{"formula": "trigonal Rh2Pt7", "sg": "P-31m", "xc": "DFT (PBEsol)", "cell volume per atom [Å³/atom]": 14.7}
{"formula": "tetragonal Fe3Mo3Co", "sg": "I4mm", "xc": "EAM (force field)", "cell volume per atom [Å³/atom]": 13.4}
{"formula": "BaMn2Ge2", "sg": "I4/mmm", "xc": "PET-OMat-S (machine-learned potential)", "cell volume per atom [Å³/atom]": 21.7}
{"formula": "ZrNiAuAl", "sg": "P-3m1", "xc": "r2SCAN+rVV10", "cell volume per atom [Å³/atom]": 16.4}
{"formula": "hexagonal HfMn6Sn6", "sg": "P6/mmm", "xc": "DFT (PBEsol)", "cell volume per atom [Å³/atom]": 16.6}
{"formula": "tetragonal VPd", "sg": "P4/mmm", "xc": "DFT (PBEsol)", "cell volume per atom [Å³/atom]": 13.6}
{"formula": "tetragonal La2Cu2Ga", "sg": "P4/mbm", "xc": "SevenNet-l3i5 (machine-learned potential)", "cell volume per atom [Å³/atom]": 23.0}
{"formula": "monoclinic Hf2ZrS3Se3", "sg": "Cm", "xc": "r2SCAN+D3(BJ)", "cell volume per atom [Å³/atom]": 23.9}
{"formula": "tetragonal Zn2SeTe", "sg": "I-42d", "xc": "hybrid DFT (HSE06)", "cell volume per atom [Å³/atom]": 25.9}
{"formula": "V2CoRu", "sg": "P4/mmm", "xc": "DFT (PBEsol)", "cell volume per atom [Å³/atom]": 12.5}
{"formula": "monoclinic Sr4MgZnSbAs3", "sg": "Cm", "xc": "DFT (PBEsol)", "cell volume per atom [Å³/atom]": 28.5}
{"formula": "Pt4Ni4Ga", "sg": "I4/mmm", "xc": "DFT (PBEsol)", "cell volume per atom [Å³/atom]": 12.8}
{"formula": "V2Mo2C3", "sg": "C2/m", "xc": "PET-MAD-S 1.6 (machine-learned potential)", "cell volume per atom [Å³/atom]": 10.6}
{"formula": "tetragonal AgSO4", "sg": "I-4", "xc": "DFT (PBEsol)", "cell volume per atom [Å³/atom]": 13.9}
{"formula": "orthorhombic Ga2SbP", "sg": "Pmc21", "xc": "hybrid DFT (HSE06)", "cell volume per atom [Å³/atom]": 24.3}
{"formula": "tetragonal WCr4", "sg": "I4/m", "xc": "DFT (PBEsol)", "cell volume per atom [Å³/atom]": 12.2}
{"formula": "tetragonal AgPbSeF", "sg": "P4/nmm", "xc": "MACE-MPA-0 (machine-learned potential)", "cell volume per atom [Å³/atom]": 21.1}
{"formula": "ErV2Ga4", "sg": "I4/mmm", "xc": "CHGNet 0.3.0 (machine-learned potential)", "cell volume per atom [Å³/atom]": 16.2, "expt.": "volume 16.22 Å³/atom (diffraction)"}
{"formula": "orthorhombic Hf2Ga2Al", "sg": "Fdd2", "xc": "DFT (r2SCAN)", "cell volume per atom [Å³/atom]": 17.5}
{"formula": "Ca2Mn2VO8", "sg": "C2", "xc": "DFT (r2SCAN)", "cell volume per atom [Å³/atom]": 11.6}
{"formula": "triclinic La5YP2S4", "sg": "P1", "xc": "PET-MAD-S 1.6 (machine-learned potential)", "cell volume per atom [Å³/atom]": 25.5}
{"formula": "Y6SiTe3Se2", "sg": "C2/m", "xc": "DFT (PBEsol)", "cell volume per atom [Å³/atom]": 25.8}
{"formula": "rhombohedral SrNiSi2", "sg": "R3m", "xc": "DFT (PBEsol)", "cell volume per atom [Å³/atom]": 18.9}
{"formula": "rhombohedral NiCu8Ga6", "sg": "R-3", "xc": "PET-OMat-S (machine-learned potential)", "cell volume per atom [Å³/atom]": 14.1}
{"formula": "cubic AuZn", "sg": "P213", "xc": "r2SCAN+SOC", "cell volume per atom [Å³/atom]": 15.8, "expt.": "AuZn (Pm-3m): volume 15.48 Å³/atom (diffraction)"}
{"formula": "cubic Ga4As3N", "sg": "Pm-3m", "xc": "DFT (r2SCAN)", "cell volume per atom [Å³/atom]": 16.9}
{"formula": "rhombohedral Cu5Sn", "sg": "R32", "xc": "r2SCAN+SOC", "cell volume per atom [Å³/atom]": 13.1}
{"formula": "KNaLiRhH6", "sg": "F-43m", "xc": "hybrid DFT (HSE06)", "cell volume per atom [Å³/atom]": 10.7}
{"formula": "orthorhombic TiNb5Ta2C6", "sg": "Amm2", "xc": "hybrid DFT (HSE06)", "cell volume per atom [Å³/atom]": 12.2}
{"formula": "monoclinic BeCd3SeTe3", "sg": "Cm", "xc": "hybrid DFT (HSE06)", "cell volume per atom [Å³/atom]": 30.2}
{"formula": "orthorhombic Ag3BiTe4", "sg": "Pmn21", "xc": "DFT (r2SCAN)", "cell volume per atom [Å³/atom]": 33.9}
{"formula": "orthorhombic LiGaSeS", "sg": "I212121", "xc": "PET-MAD-S 1.6+D3(BJ) (machine-learned potential)", "cell volume per atom [Å³/atom]": 21.1}